{"formula": "SiGe₂P₄", "sg": "P2₁/m", "xc": "HSE06", "calculated band gap [eV]": 0.19}
{"formula": "CuZn₂ScSe₄", "sg": "I4̄2m", "case": "on the lattice of CuZn2AlSe4", "xc": "PBE", "calculated band gap [eV]": 1.44}
{"formula": "yttrium orthoaluminate", "sg": "R3̄c", "xc": "GW (G0W0@PBE)", "calculated band gap [eV]": 7.15}
{"formula": "3C-silicon carbide", "sg": "F4̄3m", "xc": "GW (G0W0@PBEsol)", "calculated band gap [eV]": 2.23, "measured": "band gap 2.3 eV (β, sphalerite, 298 K)"}
{"formula": "InAl₅Sb₂As₄", "sg": "Pmm2", "xc": "PBE0@PBE", "calculated band gap [eV]": 1.88}
{"formula": "LaIr₃Pb₂", "sg": "P6/mmm", "xc": "optB88-vdW", "calculated band gap [eV]": 0.00}
{"formula": "β-Si3N4", "sg": "P63/m", "xc": "PBE", "calculated band gap [eV]": 4.16, "measured": "Si3N4 (amorphous): band gap 5.0 eV (approximate value)"}
{"formula": "Hg₂AsI", "sg": "P3m1", "xc": "PBEsol", "calculated band gap [eV]": 0.00}
{"formula": "cadmium thiogallate (CdGa₂S₄)", "case": "+3% uniaxial strain along [100]", "xc": "PBE", "calculated band gap [eV]": 2.29, "measured": "unstrained CdGa2S4 (I-4): band gap 3.44 eV"}
{"formula": "Cd₃Zn₃S₄Se₂", "sg": "P3m1", "case": "-3% biaxial strain in the (0001) plane", "xc": "HSE06@PBE", "calculated band gap [eV]": 1.36}
{"formula": "divanadium nitride", "sg": "P3̄m1", "case": "on the lattice of Ta2N", "xc": "WC", "calculated band gap [eV]": 0.00}
{"formula": "phosphorus", "sg": "Cmce", "case": "+1% biaxial strain in the (010) plane", "xc": "TPSS", "calculated band gap [eV]": 0.00, "measured": "unstrained P (black phosphorus (orthorhombic), Cmce): band gap 0.33 eV (4.4 K, scanning tunneling spectroscopy)"}
{"formula": "WMoPt₂", "sg": "Pm", "case": "+3% uniaxial strain along [001]", "xc": "PBEsol", "calculated band gap [eV]": 0.00}
{"formula": "InAlPSb", "sg": "P4̄m2", "case": "-2% uniaxial strain along [100]", "xc": "B3PW91", "calculated band gap [eV]": 1.14}
{"formula": "GaRu2Al", "sg": "Fm-3m", "xc": "r2SCAN", "calculated band gap [eV]": 0.00}
{"formula": "Sr₂ZrRuO₆", "sg": "I4/m", "case": "+2.4% biaxial strain in the (001) plane", "xc": "PBEsol", "calculated band gap [eV]": 0.00}